Simulation summary

Calculations on Ag2InBS4 (I-4, No. 82) with r2SCAN yield a calculated E_gap of 1.5 eV.
Calculations on GaAl3N3Sb (P3m1, No. 156) with HSE06 yield a calculated E_gap of 0.0 eV.
With M08-SO, we obtain for KBrI2 (P63/mmc, No. 194) a calculated E_gap of 4.5 eV.
Calculations on SnGeSi6 (Pm, No. 6) with HSE06 yield a calculated E_gap of 0.4 eV.
Calculations on AuZn4 (I4/mmm, No. 139) with HSE06 yield a calculated E_gap of 0.0 eV.
When MoB2 (phase not stated) is measured, the band gap is 0 eV (a metal, no gap). Calculations on β-MoB2 (R-3m) with HSE06 yield a calculated E_gap of 0.0 eV.
Calculations on Ga2SSe2 (I41md, No. 109) with LDA yield a calculated E_gap of 1.7 eV.
Calculations on HfZrSn2O8 (C2, No. 5) with RS-DDH yield a calculated E_gap of 5.4 eV.
Calculations on In4GaAsSb4 (R3m, No. 160) with HSE06 yield a calculated E_gap of 0.0 eV.
With HSE03, we obtain for TiPtS2Se2 (Cm, No. 8) a calculated E_gap of 0.6 eV.
Calculations on LaLiAuAg (R3m, No. 160) with HSE03 yield a calculated E_gap of 0.0 eV.
With HISS, we obtain for Be5NbO6 (C2/m) (remark: doubtful: a missing or small moment may come from starting with too little spin, or none) a calculated E_gap of 0.0 eV.
With HSE06, we obtain for SrLa2Al2 (Cmmm) a calculated E_gap of 0.0 eV.
With WC, we obtain for Zr8AgAuGa2 (P422) a calculated E_gap of 0.0 eV.
Experiment gives unstrained MnGa2S4 (I-4) a band gap of 3.47 eV (single crystal, in the basal plane, spectroscopic ellipsometry). Calculations on MnGa2S4 (I-4, No. 82) ((001)-plane biaxial strain: +3%) with MGGAC yield a calculated E_gap of 2.7 eV.
Calculations on Ga3BP4 (R3m, No. 160) (-2% uniaxial deformation along [0001]) with HSE06 yield a calculated E_gap of 1.5 eV.
Measurements on CdS (P63mc) find a band gap of 2.4 eV (295 K). With WC, we obtain for hexagonal CdS a calculated E_gap of 1.0 eV.
Calculations on La2AsTe (P4/mmm, No. 123) (in the La2AsSe lattice) with HISS yield a calculated E_gap of 0.0 eV.
Calculations on GeSi3C3Sn (Pm, No. 6) with r2SCAN yield a calculated E_gap of 0.0 eV.
As measured, unstrained RuAl2 (Fddd) has a band gap of 0.3 eV (polycrystal, 95% dense, Arrhenius fit of resistivity above 500 K). Calculations on RuAl2 (Fddd) (+0.75% uniaxial strain along [010]) with HISS yield a calculated E_gap of 0.8 eV.
With r²SCAN+D3(BJ), we obtain for AlBr2 (C2/m, No. 12) (in the GaBr2 lattice) a calculated E_gap of 3.0 eV.
Calculations on Hf2CuIn (P4/mmm, No. 123) with HSE06 yield a calculated E_gap of 0.0 eV.
With MN12-SX, we obtain for LaYCu2O4 (P-3m1, No. 164) a calculated E_gap of 3.8 eV.
With ωB97X, we obtain for AgPN2 (I-42d, No. 122) (pressurized to 4 GPa) a calculated E_gap of 8.6 eV.